## Pd2SnSe3 (space group No. 147), neutral interstitial helium, 36-atom supercell, elemental reference states
optB88-vdW results
remark: doubtful: it includes the strain energy of another functional's geometry
formation enthalpy: 0.92 eV

## TiNi2 (space group No. 194)
HSE03 results
calculated band gap E_g: 0.00 eV

## SrMnSb2(100) surface (space group No. 129), 6.5 Å thin film
SCAN+rVV10 results
remark: not the ground state
net spin moment: 0.67 μ_B/atom

## YHOSe (space group P21/m)
r²SCAN+D3(BJ)-ATM results
remark: doubtful
harmonic mean of the directional hole effective masses: 0.854 mₑ

## BaLaPd2Sb2 (space group No. 164)
DFT-PBEsol results
remark: doubtful
DOS within ~0.4 eV of E_F: 0.503 states/eV per atom

## CoVO4 (space group C2/m), (100) surface, 16.6 Å film
DFT-HSE06 results
average distance from each atom to its closest neighbor: 1.731 Å
film thickness t from the outermost nuclear positions: 17.29 Å
shortest interatomic distance d_min: 1.549 Å

## Ag5Cu3(11-20) surface (space group No. 160), 7.0 Å thin film
DFT-r2SCAN results
DOS within ~0.2 eV of E_F: 0.254 states/eV per atom

## V2RhC (space group P63/mmc), (11-20) surface, 5.7 Å film
DFT-PBEsol results
calculated band gap E_g: 0.00 eV

## Ga2SiTe (space group I-42d), Ge substituting for Si, 1 in 8
MACE-MPA-0 (machine-learned potential) results
substitutional energy: -0.16 eV

## Ge5Si4C(11-20) surface (space group No. 160), 5.7 Å thin film
DFT (LDA) results
remark: doubtful: it includes the strain energy of another functional's geometry
surface energy per unit area: 0.92 J/m2

## Nb3ZnIn2 (space group No. 123)
DFT-r2SCAN results
unit-cell parameter a: 2.931 Å
unit-cell edge length c: 12.74 Å
D_calc: 8.708 g/cm3
average distance from each atom to its closest neighbor: 2.859 Å
average distance d_avg from In to the 12 nearest atoms: 3.017 Å

## KClF6 (space group No. 148), substitutional bromine impurity at the chlorine site, substitution level 1/4
r²SCAN0 results
calculated maximum gap around the Fermi energy: 5.345 eV
calculated E_gap (HOMO-LUMO): 5.345 eV

## Sc3Zr(11-20) surface (space group No. 187), 9.8 Å thin film
HISS results
calculated band gap E_g: 0.00 eV

## Cd3S2Te (space group No. 43), substitutional antimony impurity at the tellurium site, substitution level 1/4
DFT-r2SCAN results
unit-cell parameter a: 8.634 Å
length of lattice vector b: 26.01 Å
unit-cell edge length c: 12.09 Å
mean distance between the dopant and its 4 nearest neighbours: 2.767 Å
change in average atomic volume: -0.120 %

## Pt3In7 (space group Im-3m)
r²SCAN+rVV10 results
DOS within ~0.4 eV of E_F: 0.234 states/eV per atom

## Ti2NbAl9 (space group No. 71)
HSEsol results
DOS within ~0.4 eV of E_F: 0.283 states/eV per atom

## Mo3Te4 (space group R-3), Cu substituting for Mo, 1 in 12
DFT-r2SCAN results
unit-cell parameter a: 10.36 Å
unit-cell edge length c: 11.74 Å
mean distance between the dopant and its 9 nearest neighbours: 2.767 Å
change in average atomic volume: -1.865 %

## Mg4Au2Sn(10-11) surface (space group No. 166), 11.9 Å thin film
r²SCAN+SOC results
WF: 3.66 eV

## Ag3In4Sn (space group No. 156), substitutional lead impurity at the indium site (next to 3 Ag and 9 In), substitution level 1/16
DFT-HSE06 results
remark: doubtful
DOS within ~0.4 eV of E_F: 0.332 states/eV per atom

## Mn4FeNi5(110) surface (space group No. 123), 7.7 Å thin film
DFT-HSE06 results
net spin moment: 2.44 μ_B/atom

## Cs3IrF6(010) surface (space group No. 12), 9.6 Å thin film
SevenNet-l3i5 (machine-learned potential) results
surface energy per unit area: 0.27 J/m2

## Sc3In3Ga2N8 (space group No. 12), substitutional phosphorus impurity at the nitrogen site (site 5 of 5), substitution level 1/24
DFT-PBEsol results
calculated maximum gap around the Fermi energy: 0.677 eV
calculated E_gap (HOMO-LUMO): 0.677 eV

## NiIn3(100) surface (space group No. 136), 6.8 Å thin film
vdW-DF-cx results
DOS within ~0.2 eV of E_F: 0.721 states/eV per atom

## Co2PtPd (space group No. 123)
SevenNet-l3i5 (machine-learned potential) results
G_H: 78.93 GPa
polycrystalline Young's modulus (Hill): 207.8 GPa
C11: 331.7 GPa
C12: 77.49 GPa
C13: 149.0 GPa
C33: 285.5 GPa

## triclinic CuWO4, substitutional scandium impurity at the tungsten site, substitution level 1/4
DFT-HSE06 results
remark: not the ground state
unit-cell parameter a: 4.696 Å
length of lattice vector b: 4.936 Å
unit-cell edge length c: 5.820 Å
mean distance between the dopant and its 6 nearest neighbours: 2.138 Å
change in average atomic volume: -2.771 %

## CrCo2GaC (space group No. 123), neutral carbon monovacancy, periodic cell with 30 atoms
DFT-HSE06 results
DOS within ~0.4 eV of E_F: 0.286 states/eV per atom
spin polarization P close to the Fermi level: -7.68 %
total magnetization of the cell: 33.88 μB
largest single-site spin moment (m_max): 2.640 μB

## MgLaCuGa (space group No. 216), neutral gallium monovacancy, 32-atom supercell, elemental reference states
DFT-r2SCAN results
remark: doubtful
formation enthalpy: 1.09 eV

## CsCl-type KF(110) surface, 13.5 Å thin film
LAK results
calculated minimum direct energy gap: 5.476 eV
measured: bulk KF (Fm-3m): band gap = 10.8 eV

## paratellurite (TeO2), (100) facet, 7.3 Å thin film
DFT-HSE06 results
calculated minimum direct energy gap: 4.292 eV
measured: bulk TeO2 (alpha-TeO2 (paratellurite), P41212): smallest direct gap = 3.79 eV (powder, diffuse reflectance spectroscopy)

## Hf4SbAs (space group No. 63)
DFT-r2SCAN results
DOS within ~0.4 eV of E_F: 0.536 states/eV per atom
excess enthalpy over a mechanical mixture of I4/mmm Hf2As and I4/mmm Hf2Sb: 38.28 meV atom⁻¹

## Cs4RhO4(100) surface (space group No. 87), 8.6 Å thin film
DFT-PBEsol results
remark: not the ground state
calculated band gap E_g: 0.30 eV

## NbVSi(001) surface (space group No. 62), 15.7 Å thin film
N12 results
DOS within ~0.2 eV of E_F: 0.627 states/eV per atom